Simulation summary

| crystal | symmetry | system | functional | remark | result | experiment |
|---|---|---|---|---|---|---|
| BaGa4Se7 | Pc | - | r2SCAN+D3 | - | formation energy -1.04 eV per atom | - |
| TlPbI3 | Cmcm | - | revTPSS | - | volume 41.7 Å³ per atom | volume = 40.81 Å³/atom (diffraction) |
| NaCl-type CsF | - | - | BEEF-vdW | - | elastic constant C33 33.8 GPa; elastic constant C44 7.2 GPa; elastic constant C66 7.2 GPa | C44 = 7.58 GPa (rocksalt) |
| GdFe3(BO3)4 | R32 | on the r2SCAN+U structure | r2SCAN0 | - | computed band gap 5.22 eV | - |
| half-Heusler GdPdBi | - | - | GGA-PBE | in its own antiferromagnetic order | net magnetic moment 0.00 μB per atom | - |
| BiCu3S3 | P212121 | - | HSEsol | the highest of several in any direction | LO phonon at Γ 358 cm⁻¹ | - |
| KSb | P2₁/c | - | HSE06+D3 | - | volume 35.0 Å³ per atom | volume = 37.95 Å³/atom (diffraction) |
| half-Heusler TiCoSb | - | - | optB88-vdW | - | net magnetic moment 0.00 μB per atom | - |